Li₂CaO₂ (space group P3̄m1) by a fit to the RPA's screening (on r2SCAN's bands) => range-separation parameter μ 1.42 Å⁻¹
Mg₄ScPS₄ (space group P4/nmm) by HSE => theoretical E_gap 0.00 eV
GaSn8Ge (space group I-4) by r²SCAN => atomic volume 25.7 Å³/atom
antiperovskite Ca₃SbN by r2SCAN, without spin-orbit coupling, averaged at 300 K => avg. mh* 0.32 m_0
LaCu₂Sn₂ (space group P4/nmm) by r²SCAN => atomic volume 21.5 Å³/atom [lab value: volume = 20.94 Å³/atom (diffraction)]
WCrP2 (space group P-6m2) by r²SCAN => site magnetic moment (max.) 2.44 μB, magnetization 0.00 T, magnitude of the spin polarisation of the Fermi-level density of states 0.0 %, ferromagnetic stabilization energy relative to the lowest competing magnetic order -92 meV per magnetic atom
Y₂HgS₄ (space group Fd3̄m), temperature: 300 by Boltzmann equation in PET-MAD, on a structure that the potential relaxed and DFT didn't => mean lattice thermal conductivity κL at room temperature (BTE, machine learning potential) 1.42 W m-1 K-1, κph at room temperature along the most thermally conductive direction, from the BTE using a machine learning potential (MLP) 1.42 W m-1 K-1, lattice thermal conductivity along the least conductive direction at room temperature (BTE, machine-learned potential) 1.42 W m-1 K-1, κL,max/κL,min at room temperature (MLIP, BTE) 1.00, average lattice thermal conductivity without isotope scattering at room temperature from the Boltzmann transport equation with a machine-learned interatomic potential 1.42 W m-1 K-1, average phonon linewidth as a percentage of frequency at room temperature from a BTE calculation with a machine learning potential (MLP) 3.5 %
CdHSCl (space group Pmn21) by r²SCAN => crystal density 3.81 g cm⁻³
Li2Mo3Ir15 (space group P2/m) by r²SCAN => crystal density 18.77 g cm⁻³, decomposition energy (negative if stable) 36 meV atom⁻¹, cohesive energy (E_coh) 6.60 eV atom⁻¹, electronic DOS g(EF) 0.70 per eV per atom
CsAuSe4 (space group C2/m) by r2SCAN, of the electrons alone, at long wavelengths => birefringence 1.680, index of refraction 3.074
Sr₃Ir₄Sb₄ (space group I4̄3m) by GGA-PBE => ΔHf -0.46 eV atom⁻¹
Li2GeSiO5 (space group P1) by r2SCAN+rVV10 => atomic volume 11.8 Å³/atom
YMg2Ni (space group Cmcm) by r2SCAN, from the optical spectrum => free-carrier plasma energy 3.50 eV
YCuPb (space group P6₃mc) by GGA-PBEsol => magnetization M 0.00 μB per atom
SrZrO₃ (space group Pnma) by Boltzmann equation in r2SCAN => off-diagonal share of the lattice thermal conductivity at room temperature from r2SCAN Boltzmann transport 15 %, directionally averaged lattice thermal conductivity κL at room temperature from the r2SCAN phonon BTE 3.84 W m-1 K-1, κL,max/κL,min at room temperature (r2SCAN, BTE) 1.07, minimum principal component of κph(300 K) from the BTE at the r²SCAN level 3.72 W m-1 K-1, average phonon broadening relative to mode frequency at room temperature from the BTE with the r2SCAN functional 3.1 %, lattice contribution to the thermal conductivity κ_lat (300 K, 20 nm grains, r2SCAN) 2.2 W m-1 K-1 [lab value: thermal conductivity = 0.0226 W/(cm K) (ceramic, 298.2 K, 88% dense)]
ScHf2Ti5N8 (space group I4/mmm) by r²SCAN => magnetization M 0.00 μB per atom
Sc₇Zr₁₀Ru₃ (space group P1) by r²SCAN => ΔHf -0.10 eV atom⁻¹
BaBeSn₃ (space group Pm3̄m) by r²SCAN => crystal density 6.10 g cm⁻³, decomposition energy (negative if stable) 379 meV atom⁻¹, cohesive energy (E_coh) 3.16 eV atom⁻¹, electronic DOS g(EF) 0.47 per eV per atom
NbBeZn (space group Imma) by PBEsol with the coupling to phonons => electronic specific heat coefficient γ 2.95 mJ/(mol K²)
ScWTcOs (space group P4/nmm) by r²SCAN => magnetization M 0.00 μB per atom
ZnAs₂O₃Cl₂ (space group Pnma) by r²SCAN => high-frequency dielectric constant ε∞ 3.74
Li₂NbOF₅ (space group Cm) by GW (G0W0 from r2SCAN) => theoretical E_gap 8.01 eV
GaSn₂I₅ (space group I4/mcm) by r2SCAN+rVV10, averaged at 300 K => avg. mh* 1.37 m_0
Rb₂Po₂O₅ (space group Ima2) by HSE => theoretical E_gap 3.49 eV
BaSbO2Cl (space group Cmcm) by DD-r2SCANH with spin-orbit coupling => theoretical E_gap 5.05 eV
Sr₃WO₆ (space group R3̄) by r²SCAN => atomic volume 14.9 Å³/atom
rock salt MnTe (space group Fm3̄m) by r2SCAN+rVV10 => modulus of rigidity (G) 35 GPa, Young's modulus of elasticity 88 GPa [lab value: MnTe (F-43m): Young's modulus = 34 GPa (film, nanoindentation on the)]
cubic K₂HfCl₆ by r2SCAN+rVV10 => atomic volume 26.9 Å³/atom
BaS₃ (space group P4̄2₁m), gap: HSE06, wavelength: 589, thickness: 500 by r²SCAN => theoretical Kane energy at the minimum direct band gap 0.73 eV
Th2IrGe2 (space group C2/m) by r²SCAN => magnetization M 0.00 μB per atom
CaTe₃ (space group Im3̄m) by r²SCAN => magnetization M 0.00 μB per atom
KAlBr₄ (space group I4₁/a) by r²SCAN => high-frequency dielectric constant ε∞ 2.79